Computed values

Calculations on a neutral Si vacancy (site 1 of 2) in Ge2Si in P3m1 (24-atom cell, Ge-rich) with DFT-PBEsol (remark: doubtful: it includes the strain energy of another functional's geometry) yield a defect formation enthalpy ΔHf of 2.25 eV. Calculations on ordered Sn0.5Ge0.5 in R-3m with DFT (LDA) (remark: doubtful) yield an electronic DOS in a window of about ±0.2 eV centered on the Fermi energy of 0.052 states/eV per atom. As measured, BiSbSe2Te (R3m) has a highest zone-centre phonon of 186.6 cm⁻¹ (5 K, polarised Raman scattering). Calculations on BiSbSe2Te in R3m with PBE+D3(BJ) (remark: without LO-TO splitting) yield an ω_max(Γ) of 181 cm⁻¹. Calculations on V_Zn^{0} (next to 2 S and 2 Te) in Cd2Zn2S3Te in Pmm2 (simulation box of 32 atoms) with PBE+D3(BJ) (remark: doubtful: the moment doesn't fit the electron count, so bands are partly filled on this k-mesh) yield a M_tot per cell of 0.666 μ_B and a largest local spin magnetic moment μ_spin of 0.178 μ_B. In experiments on Si0.5Ge0.5 (alloy, amorphous), the optical gap is 1.43 eV (film, hydrogenated a-Si,Ge:H, about 50 at.% Ge, magnetron sputtered, Tauc plot). Calculations on the (110) surface plane of zinc-blende Si0.5Ge0.5 (H-terminated 3.9 Å slab) with HSE06@PBE yield a calculated VBM–CBM gap of 2.93 eV. Calculations on In2GaP2As in Imm2 with HSE06@PBE yield a calculated widest gap in the density of states around EF of 1.429 eV and a calculated HOMO-LUMO energy gap ΔEHL of 1.429 eV. With DFT-r2SCAN, we obtain for TaW in Cmmm an electronic DOS in a window of about ±0.2 eV centered on the Fermi energy of 0.725 states/eV per atom and an average vF of 6.557 10⁵ m/s. Calculations on the (110) surface of LiZnN in F-43m (6.9 Å film) with HSE06@PBE yield an electron affinity χ of 2.29 eV. Calculations on Al substituting for Zn (site 1 of 5) in CdZn5O6 in P3m1 (1 in 15) with DFT-PBE yield a calculated HOMO-LUMO energy gap ΔEHL of 0.000 eV. Calculations on a (110) thin film of GaN (gallium nitride) (about 8 Å thick, with aluminum in place of the outermost gallium) with HSE06@PBE yield a calculated VBM–CBM gap of 2.67 eV. With PET-OMat-S (machine-learned potential), we obtain for B12AsP in R3m a polycrystalline shear modulus in the Voigt-Reuss-Hill approximation of 163.6 GPa, a VRH Young's modulus of 378.6 GPa, a frequency of the highest optical mode at Γ in the computed cell of 1013 cm⁻¹, an excess enthalpy over a mechanical mixture of R-3m B6P and R-3m B6As of 4.378 meV atom⁻¹, a νH of 0.157 and a polycrystalline P-wave velocity of 11.40 km/s. With DFT (LDA), we obtain for Pb_Sc in Sc2AlN3 in Immm (1/10 substitution) (remark: doubtful: it includes the strain energy of another functional's geometry) a substitutional energy of 7.96 eV. Calculations on the (101) surface plane of CuO (cupric oxide) in P4_2/mmc (5.1 Å thick film) with DFT-r2SCAN yield a calculated VBM–CBM gap of 0.00 eV. With PET-OMAD-S (machine-learned potential), we obtain for the (11-20) surface plane of GaAl3PAs3 in R3m (8.0 Å thick film) a specific surface energy of 0.78 J m-2. In the lab, bulk BN (hexagonal, P63/mmc) shows a band gap of 6.4 eV (approximate). With SCAN, we obtain for the (11-20) surface plane of w-boron nitride (12.8 Å thick film) a calculated VBM–CBM gap of 4.52 eV. Calculations on the (100) surface plane of InGa2As3 in Imm2 (8.1 Å thick film) with DFT (LDA) yield an IP of 5.12 eV.